When LiRuN (P63mc) (+2.4% biaxial strain in the (0001) plane, other dimensions held) is calculated with PBE (remark: without LO-TO splitting), the top zone-centre optical mode is 574 cm^-1.
We ran PBE on rock-salt PbSe (Fm-3m) (remark: without LO-TO splitting) and found that its top zone-centre optical mode is 38 cm^-1. Measurements on it find a zone-centre TO phonon of 44 cm⁻¹ (NaCl type, 77 K).
We ran PET-OMAD-S+D3(BJ) (machine-learned potential) on zinc blende GaSb (No. 216) (remark: without LO-TO splitting) and found that its top zone-centre optical mode is 225 cm^-1. Measurements on GaSb (F-43m) find a highest zone-centre phonon of 226 cm⁻¹ (by Raman scattering, on a bulk sample).
When pyrargyrite (Ag3SbS3) (R3c) (at 2 GPa) is calculated with r2SCAN (remark: without LO-TO splitting), the top zone-centre optical mode is 335 cm^-1. In experiments on Ag3SbS3 (R3c) at ambient pressure, the highest zone-centre phonon is 322 cm⁻¹ (powder, 77 K, infrared absorption).
When scandium aluminum nitride (Sc6AlN7) (No. 12) is calculated with SevenNet-l3i5 (machine-learned potential) (remark: without LO-TO splitting), the top zone-centre optical mode is 667 cm^-1.
We ran PBE on rutile IrO2 (+1.5% biaxial strain in the (110) plane) (remark: without LO-TO splitting) and found that its top zone-centre optical mode is 709 cm^-1. Measurements on unstrained IrO2 (rutile, P42/mnm) find a highest zone-centre phonon of 752 cm⁻¹ (A1g, highest of Raman-active modes only, Raman scattering).
We ran PBEsol on fluorite-type LaH2 (Fm-3m) (remark: without LO-TO splitting) and found that its top zone-centre optical mode is 962 cm^-1.
We ran PBEsol on indium scandium nitride (InScN2) (No. 156) (remark: without LO-TO splitting) and found that its top zone-centre optical mode is 561 cm^-1.
We ran LDA on tetragonal perovskite BaTiO3 (+3% biaxial strain in the (100) plane, other dimensions held) (remark: without LO-TO splitting) and found that its top zone-centre optical mode is 539 cm^-1. Measurements on unstrained BaTiO3 (P4mm) find a highest zone-centre phonon of 519 cm⁻¹ (polycrystal, Raman).
When LiCu7O4 (C2/m) is calculated with PBEsol (remark: without LO-TO splitting), the top zone-centre optical mode is 749 cm^-1.
When calcium neodymium vanadium oxide (CaNdV2O5) (No. 123) is calculated with PET-OMat-S (machine-learned potential) (remark: without LO-TO splitting), the top zone-centre optical mode is 691 cm^-1.
When willemite-II Si3N4 (I-43d) is calculated with LDA (remark: without LO-TO splitting), the top zone-centre optical mode is 933 cm^-1. When Si3N4 (P63/m) is measured, the highest zone-centre phonon is 1047 cm⁻¹ (Raman).
When MnCrC2 (Amm2) is calculated with PET-OMat-S (machine-learned potential) (remark: without LO-TO splitting), the top zone-centre optical mode is 905 cm^-1.
We ran SevenNet-l3i5 (machine-learned potential) on Zr6CP5 (No. 12) (remark: without LO-TO splitting) and found that its top zone-centre optical mode is 514 cm^-1.
When the Li-Ca-Ga compound LiCaGa (No. 187) is calculated with r2SCAN (remark: without LO-TO splitting), the top zone-centre optical mode is 339 cm^-1.
When molybdenum tungsten nitride (Mo3W5N8) (No. 12) is calculated with PET-OMat-S (machine-learned potential) (remark: doubtful: the cells may differ in a second way, such as a distortion that only some of them made, so their differences needn't come from the stated change; without LO-TO splitting), the top zone-centre optical mode is 618 cm^-1.